DFT results

## rhombohedral Na2Li6CeO6 (R-3)
r2SCAN meta-GGA results
volume per atom: 10.2 Å³/atom

## orthorhombic PbO (Imma)
HSE06 hybrid DFT results
volume per atom: 22.6 Å³/atom
measured: PbO (P4/nmm): volume 19.88 Å³/atom (300 K, diffraction)

## rhombohedral Sr3Fe2O6 (R-3c)
r2SCAN+U results
volume per atom: 13.4 Å³/atom

## monoclinic CaHfTa2O8 (C2/c)
HSE06 hybrid DFT results
volume per atom: 12.4 Å³/atom

## Zr23O4N28 (C2/m)
r2SCAN meta-GGA results
volume per atom: 13.8 Å³/atom

## Ti12Si17As7 (Amm2)
r2SCAN meta-GGA results
volume per atom: 15.0 Å³/atom

## hexagonal Re2Pt4N (P63/mmc)
r2SCAN meta-GGA results
volume per atom: 13.6 Å³/atom

## CuIrTe4 (P21/c)
r2SCAN+rVV10 results
volume per atom: 23.3 Å³/atom

## CaY7Si8Te24 (R3)
r2SCAN+rVV10 results
volume per atom: 33.6 Å³/atom

## InGaO2(OH)2 (P21/m)
HSE06+D3 results
volume per atom: 9.1 Å³/atom

## calcium-ferrite-type CaGa2O4 (Pnma)
r2SCAN meta-GGA results
volume per atom: 10.3 Å³/atom
measured: CaGa2O4 (P21/c): volume 13.29 Å³/atom (diffraction)

## rhombohedral KTiOF3 (R3)
HSE06 hybrid DFT results
volume per atom: 20.9 Å³/atom

## trigonal Zn4GaAl5S12 (P3m1)
HSE06 hybrid DFT results
volume per atom: 19.6 Å³/atom

## trigonal CsTh2Zr3N6 (P-3m1)
r2SCAN+rVV10 results
volume per atom: 15.4 Å³/atom

## η′-Cu6Sn5
r2SCAN+rVV10 results
volume per atom: 17.4 Å³/atom
measured: volume 17.78 Å³/atom (diffraction)

## ThCN (C2/m), no spin
r2SCAN meta-GGA results
volume per atom: 17.0 Å³/atom

## orthorhombic Rb2ZnFe2Te4 (Ibam)
r2SCAN+rVV10 results
volume per atom: 30.8 Å³/atom

## cubic ScHf3N4 (Pm-3m)
r2SCAN meta-GGA results
volume per atom: 11.5 Å³/atom

## tetragonal BaTa18Mo16As4 (P4/mmm)
r2SCAN+rVV10 results
volume per atom: 17.7 Å³/atom

## monoclinic YB3O6 (C2/c)
r2SCAN meta-GGA results
volume per atom: 9.7 Å³/atom

## triclinic LiCa7La16Sn8O48 (P-1)
HSE06 hybrid DFT results
volume per atom: 14.2 Å³/atom

## tetragonal Pb2NiF6 (P42/ncm)
r2SCAN+U+rVV10 results
volume per atom: 13.5 Å³/atom

## Pd36B7 (C2)
r2SCAN meta-GGA results
volume per atom: 13.9 Å³/atom

## monoclinic Ba8Bi2O11 (P21/c)
r2SCAN meta-GGA results
volume per atom: 20.2 Å³/atom

## W12FeAl (Cmmm)
r2SCAN meta-GGA results
volume per atom: 15.6 Å³/atom

## orthorhombic ZrRhSi (Pnma)
r2SCAN meta-GGA results
volume per atom: 16.0 Å³/atom

## trigonal Ba23PbSb8(BO3)8 (P3m1)
r2SCAN meta-GGA results
volume per atom: 24.7 Å³/atom

## B33 HfPt (Cmcm)
r2SCAN meta-GGA results
volume per atom: 18.6 Å³/atom
measured: HfPt (Pm-3m): volume 16.85 Å³/atom (diffraction)

## monoclinic EuY17Ga5SiO36 (Cm)
r2SCAN meta-GGA results
volume per atom: 13.3 Å³/atom

## As4S3 (P213)
r2SCAN+rVV10 results
volume per atom: 27.1 Å³/atom
measured: As4S3 (Pnma): volume 26.08 Å³/atom (diffraction)

## hexagonal SiC (P-6m2)
r2SCAN meta-GGA results
volume per atom: 10.5 Å³/atom
measured: SiC (24-layer polytype, R3m): volume 10.37 Å³/atom (diffraction)

## triclinic Al2Nb3SeI13 (P1)
r2SCAN+rVV10 results
volume per atom: 37.2 Å³/atom